DFT (PBEsol) run on ordered Mg₀.₂₅Cd₀.₁₂₅Zn₀.₆₂₅O in R3m finished: calculated smallest direct gap = 0.286 eV
DFT (PBE) run on cubic HfO2 in Fm-3m finished: shear modulus (Hill average) = 109.7 GPa, Young's modulus (Hill average) = 286.6 GPa, energy relative to the P42/nmc structure = 36.56 meV/atom, Poisson's ratio (Hill average) = 0.306, longitudinal speed of sound in a polycrystal = 6.096 km/s; vs measured: HfO2 (P21/c): shear modulus = 109.2 GPa (powder, sonic resonance at room temperature); HfO2 (phase not stated): Young's modulus = 220 GPa, Poisson's ratio = 0.25 (bulk value)
PET-MAD-S 1.6+D3(BJ) (machine-learned potential) run on K₂AgAlCl₆ in Fm3̄m, +0.8% biaxial strain in the (001) plane finished: energy relative to the unstrained cell = 0.637 meV/atom, mean in-plane stress, positive in tension = 0.504 GPa
SevenNet-0 (machine-learned potential) run on iridium(III) selenide in Pbcn, -1.5% biaxial strain in the (001) plane finished: volume = 18 Å³ per atom
r2SCAN+D3(BJ) run on ordered W₀.₅Mo₀.₅S₀.₇₅Te₁.₂₅ in Pm, +0.75% uniaxial strain along [100] finished: longest distance from W to its first shell of neighbours = 2.731 Å, mean transverse strain = -0.150 %
PET-OMat-S (machine-learned potential) run on ScPb₂VO₆ in P4/mmm finished: volume = 13 Å³ per atom
DFT (PBEsol) run on tetragonal CsAuCl₃ perovskite in I4/mmm, +2.4% uniaxial strain along [001] (remark: without LO-TO splitting) finished: highest zone-center phonon = 326 cm⁻¹
DFT (PBEsol) run on CrPt₂CoO₄ in C2/m, +0.75% biaxial strain in the (001) plane finished: largest spin moment on one atom = 2.654 μB, mean in-plane stress, positive in tension = 3.180 GPa
DFT (r2SCAN) run on SrLaCuO₄ in I4mm, +3% biaxial strain in the (001) plane finished: strain normal to the (001) plane = -2.601 %
DFT (PBEsol) run on In₅Sn in R32 finished: formation energy = 0.0 eV per atom
SevenNet-l3i5 (machine-learned potential) run on CoCu₃ in Pmmm (remark: without LO-TO splitting) finished: highest zone-center phonon = 296 cm⁻¹
RPBE run on Si2GeSn in P3m1, +1.6% biaxial strain in the (11-20) plane finished: density of states within about 0.2 eV of the Fermi level = 0.197 states/eV per atom